Computed values

Task: estimate the Tersoff (force field) result for GeSi3 (P3m1) (+1.6% uniaxial strain along [0001]).
Answer: lowest optical phonon frequency at Γ (imaginary shown as negative) 147.4 cm⁻¹

Q: What does GGA-PBE give for a sheet of CaSnO2 (-1.6% biaxial strain in its plane)?
A: The electron affinity (EA) is 1.92 eV.

Task: estimate the GGA-PBEsol result for ordered CdS₀.₅Se₀.₅ (P3m1) (+2.25% biaxial strain in (11-20), no Poisson relaxation) (remark: doubtful).
Answer: total energy per atom referenced to zero strain 9.353 meV/atom

Task: estimate the GGA-PBE result for TbAs (I4/mmm) (on the lattice of TbP) (remark: doubtful).
Answer: electronic DOS in a window of about ±0.4 eV centered on the Fermi energy 1.779 states/eV per atom

Q: What does PBE+D3 give for ordered Cs₀.₅Rb₀.₅Cl (R-3m)?
A: The formation energy is -2.15 eV/atom.

Task: estimate the HSE06@PBE result for wurtzite MgO (P63mc) (+2% biaxial strain in the (10-10) plane).
Answer: theoretical band-gap energy 4.93 eV
When unstrained MgO (Fm-3m) is measured, the band gap is 7.7 eV (approximate).

Q: What does DFT-LDA give for C (R-3m)?
A: The volume per atom is 8.6 Å³/atom.
In experiments on C (Fd-3m), the volume is 5.67 Å³/atom (283 K, diffraction).

Q: What does GGA-PBE give for SrAsFeReO₆ (R3) (at the lattice parameters of SrAsFeMnO₆)?
A: The net magnetization is 0.20 μ_B/atom.

Q: What does GGA-PBEsol give for B2 PdCu (Pm-3m)?
A: The volume per atom is 13.0 Å³/atom.
Experimentally, PdCu (Pm-3m) has a volume of 13.34 Å³/atom (diffraction).

Task: estimate the AM05 result for ordered Rb₀.₅Li₀.₅TaO₃ (Fm-3m) (under 7.5 GPa).
Answer: volume per atom 12.2 Å³/atom

Q: What does PBE+D3(BJ) give for Hg₂Sb₂Te₅ (P-3m1) (+2% (0001) biaxial strain)?
A: The unit-cell edge length a is 4.406 angstrom, the unit-cell parameter c is 16.04 angstrom, the crystal density is 7.896 g/cm³, the average distance from each atom to its closest neighbor is 3.041 angstrom, the shortest Hg–neighbor distance in the first coordination shell is 3.039 angstrom and the maximum distance from Hg to its first-shell neighbors is 3.063 angstrom.

Q: What does PBE+U give for GdPrReB₂ (gadolinium praseodymium rhenium boride) (Pnma)?
A: The volume per atom is 19.8 Å³/atom.